Computed values

A substitutional Sb impurity at the Se site (next to 3 Mg and 1 Zn) in Zn2CdMg2Se5 [Imm2, No. 44] (with 2.86% antimony) was studied in RS-DDH, where its theoretical energy gap between occupied and unoccupied states equals 1.486 eV, its M_tot per cell equals 1 μB and its highest spin magnetic moment among all atomic sites equals 0.289 μB.
rock-salt scandium monoselenide was studied in PBEsol, where its V/N equals 20 Å³ per atom. Experiment gives it a volume of 20.09 Å³/atom (diffraction).
Within MACE-MPA-0+D3(BJ) (machine-learned potential), Te4O4Se3S [Cm, No. 8] is found to have an E_form of -0.5 eV/atom.
A (001) slab of Ni3Ti2 [Cmcm, No. 63] (8.5 Å slab) was studied in PBEsol, where its surface energy per unit area equals 2.1 J m-2.
SnF3 [Fm-3m, No. 225] was studied in PBEsol, where its V/N equals 20 Å³ per atom.
Within TM, a (110) slab of Al2VTi [P4/mmm, No. 123] (3.8 Å slab) is found to have a net magnetic moment μ of 0.2 μB/atom.
A (100) slab of GaNi4Fe3 [I4/mmm, No. 139] (5.3 Å slab) was studied in PBEsol, where its surface energy per unit area equals 2.5 J m-2.
Within PBEsol, a neutral Sc vacancy (next to 4 Au, 4 Rh and 6 Sc) in Au2RhSc3 [P4/mmm, No. 123] (24-atom supercell, referenced to the pure elements) is found to have a defect formation enthalpy ΔHf of 2.9 eV.
Within HSE12s, a neutral Mn-on-Ca antisite in a sheet of MnCa2Br6 (calculated in a cell of 27 atoms) is found to have an electron affinity (EA) of 2.6 eV.
A neutral Tl interstitial in TlGdS2 [R-3m, No. 166] (calculated in a cell of 28 atoms) was studied in HSE06, where its theoretical widest DOS gap near the Fermi level EF equals 1.456 eV, its theoretical energy gap between occupied and unoccupied states equals 0.000 eV, its M_tot per cell equals 48 μB and its highest spin magnetic moment among all atomic sites equals 6.861 μB.
PdCo2Fe3 [P4/mmm, No. 123] was studied in PBEsol (remark: without LO-TO splitting), where its maximum zone-center phonon frequency (no LO-TO splitting) equals 276 cm⁻¹.
Within LDA, Pt3SrSi2 [P6/mmm, No. 191] is found to have an E_form of -0.9 eV/atom.
The (100) surface of HfFe4Ge2 [P42/mnm] (10.4 Å film) was studied in HSE12s, where its work function Φ equals 4.5 eV.
A substitutional Zn impurity at the Ag site in InCd2AgSe4 [I-42m, No. 121] (1/4 substitution) was studied in mBEEF, where its theoretical widest DOS gap near the Fermi level EF equals 0.725 eV and its theoretical energy gap between occupied and unoccupied states equals 0.000 eV.
Ni2MoSi2 [P4/mbm, No. 127] was studied in MACE-MPA-0 (machine-learned potential), where its lowest zone-center optical phonon frequency (negative if imaginary) equals 103.8 cm⁻¹.
Tl substituting for In in SrInP [P3m1] (1 in 9) was studied in PBEsol, where its substitution energy E_sub equals 0.2 eV.
Within HSE06, a (10-10)-oriented slab of ZnRhY (thickness ≈ 12 Å, indices referred to the ordered cell, Pd substituted for the outermost Rh) (remark: doubtful) is found to have a DOS near EF (about ±0.2 eV) of 0.398 states/eV per atom.
Within r²SCAN+rVV10, the (001) surface of CoPSe [P213] (13.8 Å film) is found to have an ionization potential of 5.3 eV.
Within PBEsol, Ag3NiHf2 [P4mm, No. 99] is found to have a lowest zone-center optical phonon frequency (negative if imaginary) of 73.18 cm⁻¹.
A neutral Se vacancy in a sheet of Ni5SiSe2 (calculated in a cell of 32 atoms) was studied in r2SCAN (remark: doubtful), where its work function Φ equals 5.0 eV.
A neutral As interstitial in AsP3 [R3, No. 146] (36-atom cell, P-rich growth conditions) was studied in PBEsol, where its defect formation enthalpy ΔHf equals 1.7 eV.
A (100) slab of SnCuPd4 [C2/m, No. 12] (9.0 Å slab) was studied in BEEF-vdW, where its work function Φ equals 5.0 eV.
Within MACE-MPA-0 (machine-learned potential), Bi2GaZr3Ta2Hf [Amm2, No. 38] is found to have a V/N of 21 Å³ per atom.
The (010) surface of NbMoAl6 [C2/m] (3.9 Å film) was studied in HSE06, where its DOS near EF (about ±0.2 eV) equals 0.321 states/eV per atom, its degree of spin polarisation around EF equals 1.85 % and its highest spin magnetic moment among all atomic sites equals 0.073 μB.